Calculated properties

SrTiPt2Ga (I-4m2), -1.5% isotropic strain within the (001) plane by HISS -> density of states within about 0.2 eV of the Fermi level 0.683 states/eV per atom, energy relative to the unstrained cell 3.473 meV/atom, mean in-plane stress, positive in tension -1.721 GPa
La2GeMoO8 (I-4), +1.6% isotropic strain within the (001) plane by r²SCAN+SOC -> volume 13.9 Å³ per atom
Cd2Hg2SeS2Te (Pm), -2% [010] uniaxial strain by HSE06 -> calculated smallest direct gap 0.209 eV
HfTi2Se6 (R-3) by rVV10 -> bulk modulus 37 GPa
Ni2CuAl3 (Cmmm) by r2SCAN -> lattice constant a 4.070 Å, lattice constant b 12.22 Å, lattice constant c 2.914 Å, density 6.000 g/cm³, mean distance to the nearest neighbour 2.481 Å, shortest distance from Al to its first shell of neighbours 2.472 Å
HgBeZn2S2Se2 (P2) by HSE06 -> mean distance from Zn to its 4 nearest neighbours 2.422 Å, mean distance from Be to its 4 nearest neighbours 2.212 Å
BeAl2Te4 (I-4) by PBEsol (remark: doubtful) -> mean electron mass 1.43 electron masses
Ca4PbTeSe4 (I4/m) by r2SCAN (remark: without LO-TO splitting) -> top optical phonon 198 cm⁻¹
YCuAl5 (P4/mmm) by HSE06 -> volume 17.9 Å³ per atom
orthorhombic tridymite (silicon dioxide) (C2221), under 3 GPa by LDA -> volume 11.9 Å³ per atom [lab value: SiO2 (C2221) at ambient pressure: volume 15.08 Å³/atom (diffraction)]
Fr2MnI2Cl4 (I4/mmm), -0.5% isotropic strain within the (001) plane by r²SCAN+rVV10 -> net moment 0.33 μB per atom
Pt2CuAl2 (P3m1) by HSE12s -> density of states within about 0.2 eV of the Fermi level 0.407 states/eV per atom